* ZnIn2Se4 (I-4), Hg substituting for In (site 1 of 2), 1 in 10: PBEsol a 5.676 Å, unit-cell parameter c 11.45 Å, ⟨d⟩ from the doped site to its 4 NNs 2.648 Å, relative variation of the volume per atom -0.586 %
* hexagonal Ni7Si4 (P-6m2): PBE a 3.862 Å, unit-cell parameter c 9.847 Å
* PbSiCl6 (C2): PBE+D3(BJ) a 6.770 Å, cell parameter along the b axis 11.73 Å, unit-cell parameter c 5.924 Å, theoretical density 3.164 g/cm3, mean NN distance 2.321 Å, average distance from Si to its 6 nearest neighbors 2.241 Å
* 2H-tin disulfide (P-3m1): PBE+D3(BJ) a 3.670 Å, unit-cell parameter c 5.777 Å, theoretical density 4.505 g/cm3, mean NN distance 2.584 Å, average layer-to-layer distance 5.777 Å [experimental value: a = 3.646, c = 5.893 Å (trigonal layered, single crystal, single-crystal XRD), density = 4.5 g/cm³ (288 to 298 K)]
* hexagonal InGaAlAs3 (P6_3mc): r2SCAN a 4.100 Å, unit-cell parameter c 20.32 Å, theoretical density 4.898 g/cm3, mean NN distance 2.487 Å, shortest interatomic distance 2.452 Å
* orthorhombic Cu2Al3 (Immm): PBEsol a 2.732 Å, cell parameter along the b axis 3.623 Å, unit-cell parameter c 13.96 Å
* tetragonal K2TaSbO6 (P4/mmm): r2SCAN a 3.981 Å, unit-cell parameter c 7.928 Å
* hexagonal W3HfS8 (P-6m2): PBE+D3(BJ) a 3.234 Å, unit-cell parameter c 24.18 Å
* tetragonal Y2PtZn (P4/mmm), point defect Ga(Zn), dopant: Ga, 25%: r2SCAN a 3.544 Å, unit-cell parameter c 6.956 Å, ⟨d⟩ from the doped site to its 14 NNs 3.272 Å, relative variation of the volume per atom -0.173 %
* Ba2ZrTiO6 (Fm-3m), Ta substituting for Zr, 1 in 4: r2SCAN a 8.176 Å, ⟨d⟩ from the doped site to its 6 NNs 2.017 Å, relative variation of the volume per atom -0.721 %
* monoclinic Be2CdZnTe3Se (Cm): PBEsol a 13.51 Å, cell parameter along the b axis 4.109 Å, unit-cell parameter c 7.200 Å, theoretical density 5.532 g/cm3, mean NN distance 2.407 Å, lattice angle β of the conventional cell 99.00 °
* tetragonal ThOSe (thorium oxyselenide) (P4/nmm): r2SCAN a 4.039 Å, unit-cell parameter c 7.068 Å [experimental value: a = 4.038, c = 7.019 Å (PbFCl type, X-ray diffraction)]
* hexagonal HfSeTe (P-6m2), (0001) biaxial strain, ε∥ = -0.5%: rev-vdW-DF2 a 3.724 Å, unit-cell parameter c 13.55 Å
* In6PAs5 (P2): LDA a 6.010 Å, cell parameter along the b axis 6.019 Å, unit-cell parameter c 9.463 Å
* monoclinic ScAl5N6 (C2/m): r2SCAN a 5.055 Å, cell parameter along the b axis 8.772 Å, unit-cell parameter c 5.051 Å
* Al2GaP2As (P3m1): PBE a 3.947 Å, unit-cell parameter c 9.668 Å, theoretical density 3.317 g/cm3, mean NN distance 2.401 Å, shortest interatomic distance 2.388 Å
* W2Mo (Fmmm): PBE a 3.176 Å, cell parameter along the b axis 4.507 Å, unit-cell parameter c 13.45 Å, theoretical density 15.99 g/cm3, mean NN distance 2.745 Å, shortest interatomic distance 2.745 Å
* orthorhombic In2GaAs3 (Imm2): PBE a 4.269 Å, cell parameter along the b axis 12.81 Å, unit-cell parameter c 6.050 Å, theoretical density 5.261 g/cm3, mean NN distance 2.556 Å, shortest interatomic distance 2.492 Å
* cubic Nb6InSn (Pm-3): PBEsol a 5.252 Å
* TaNbCN (P3m1): r2SCAN a 3.024 Å, unit-cell parameter c 5.499 Å, theoretical density 11.43 g/cm3, mean NN distance 2.209 Å, shortest interatomic distance 2.198 Å
* tetragonal TiAuCu2 (P4/mmm): PBEsol a 3.151 Å, unit-cell parameter c 5.698 Å, theoretical density 10.91 g/cm3, mean NN distance 2.634 Å, shortest interatomic distance 2.622 Å
* Ti2CSn MAX phase (P63/mmc), Sb substituting for Sn, under +1.6% of biaxial strain in the (0001) plane (on the ordered crystal's own axes), 1 in 8: PBEsol a 3.190 Å, unit-cell parameter c 13.48 Å, ⟨d⟩ from the doped site to its 12 NNs 3.055 Å, relative variation of the volume per atom -0.254 %
* trigonal Ge2As2Te5 (P-3m1), point defect Bi(Te) (next to 6 Ge), 1 out of 20: rev-vdW-DF2 a 4.135 Å, ⟨d⟩ from the doped site to its 6 NNs 2.950 Å, relative variation of the volume per atom -0.931 %
* rhombohedral Al2CTe (R3m), point defect Ga(Al) (4-fold site), 1 out of 32: PBEsol a 3.613 Å, unit-cell parameter c 20.05 Å, ⟨dNN⟩ at the dopant site 1.956 Å, relative variation of the volume per atom 0.039 %